Simulation summary

Sc<sub>2</sub>Ru<sub>6</sub>B (No. 225) by HSE (remark: doubtful: it includes the strain energy of another functional's geometry) → ΔH<sub>f</sub> -0.33 eV atom⁻¹
Cu<sub>7</sub>Si<sub>2</sub> (No. 164), pressure: 3 GPa by GGA-PBEsol → electronic DOS in a window of about ±0.2 eV centered on the Fermi energy 0.237 states/eV per atom
Cu<sub>2</sub>GaVS<sub>4</sub> (No. 82) by r²SCAN → V/N 18.7 Å3/atom
Mg<sub>2</sub>Zn<sub>4</sub>Se<sub>5</sub>Te (No. 8), (100)-plane biaxial strain: +2%, cell clamped out of plane by r²SCAN → CBM effective mass 0.15 mₑ
Sb<sub>4</sub>N<sub>6</sub>Se (No. 58) by r²SCAN+D4 → computed minimum direct band gap 0.619 eV
RuPd4NiSi3 (Amm2) by r²SCAN → computed band gap 0.00 eV
monoclinic disilver carbonate, uniaxial strain ε = -1% along [001] by GW (G0W0 from HSE06) → computed minimum direct band gap 3.547 eV
Ti7In (Cmmm), at 3 GPa by GGA-PBEsol → computed band gap 0.00 eV
YGaN<sub>2</sub> (No. 12) by HSE06@PBE → computed minimum direct band gap 2.933 eV
CdO (Pm-3m), at 3 GPa by M06-SX → V/N 11.9 Å3/atom; vs experimental value: CdO (Fm-3m) at ambient pressure: volume 12.94 Å³/atom (diffraction)
titanium(IV) oxide (No. 180) by evGW0@r²SCAN → computed minimum direct band gap 6.543 eV; vs experimental value: TiO2 (anatase, I41/amd): smallest direct gap 3.98 eV (experiment quoted from earlier work)
Lu2S3 (Fddd) by HSE (remark: doubtful) → optical extinction coefficient at a wavelength of 193 nm 1.123
VNi (No. 221) by rev-vdW-DF2 → electronic DOS in a window of about ±0.2 eV centered on the Fermi energy 1.734 states/eV per atom, average Fermi velocity 2.617 10⁵ m/s, spin polarization near the Fermi level 6.26 %, maximum site-projected spin moment 0.756 μB
Ca<sub>3</sub>ZnO (No. 221), -2% equibiaxial strain in (110) by BEEF-vdW → electronic DOS in a window of about ±0.2 eV centered on the Fermi energy 0.637 states/eV per atom, E<sub>strained</sub> − E<sub>unstrained</sub> 6.021 meV atom⁻¹, mean biaxial stress (tension positive) -2.046 GPa
Ag<sub>2</sub>ScAlSTe<sub>3</sub> (No. 1) by r²SCAN → V/N 29.5 Å3/atom
CsCd4N2As (P4/mmm), on the lattice of CsZn4N2As by r²SCAN → R(589 nm) 33.91 %, index of refraction at 589 nm 3.742, optical extinction coefficient at a wavelength of 589 nm 0.401, index of refraction at 193 nm 1.450, optical extinction coefficient at a wavelength of 193 nm 1.619
bismuth monotelluride (No. 216) by GGA-PBEsol → ΔH<sub>f</sub> 0.27 eV atom⁻¹; vs experimental value: BiTe (P-3m1): formation enthalpy -34 kJ/mol (298 K, EMF of concentration cells)
In<sub>2</sub>BiS (No. 166) by r²SCAN+D4 → ΔH<sub>f</sub> -0.22 eV atom⁻¹
CdHfN2 (I41/amd) by GGA-PBEsol → computed minimum direct band gap 1.684 eV
NpP (Pm-3m) by rVV10 → ΔH<sub>f</sub> -0.84 eV atom⁻¹
Ce2ZrO6 (P-3m1) by DFT-LDA (remark: doubtful: it includes the strain energy of another functional's geometry) → ΔH<sub>f</sub> -3.76 eV atom⁻¹
PtSTe (No. 216) by GGA-PBEsol → cell length a 10.58 Å, density 7.953 g/cc, mean nearest-neighbour distance 2.485 Å
CdSe (Fm-3m), +0.75% uniaxial strain along [001] by OFR2 → electronic DOS in a window of about ±0.2 eV centered on the Fermi energy 0.264 states/eV per atom, average Fermi velocity 3.560 10⁵ m/s, E<sub>strained</sub> − E<sub>unstrained</sub> 0.255 meV atom⁻¹, uniaxial tensile stress (negative in compression) 0.740 GPa
Rb<sub>2</sub>PdF<sub>3</sub>Cl (No. 38), in the K<sub>2</sub>PdF<sub>3</sub>Cl lattice by r²SCAN → elastic Debye temperature θ<sub>D</sub> 231.7 K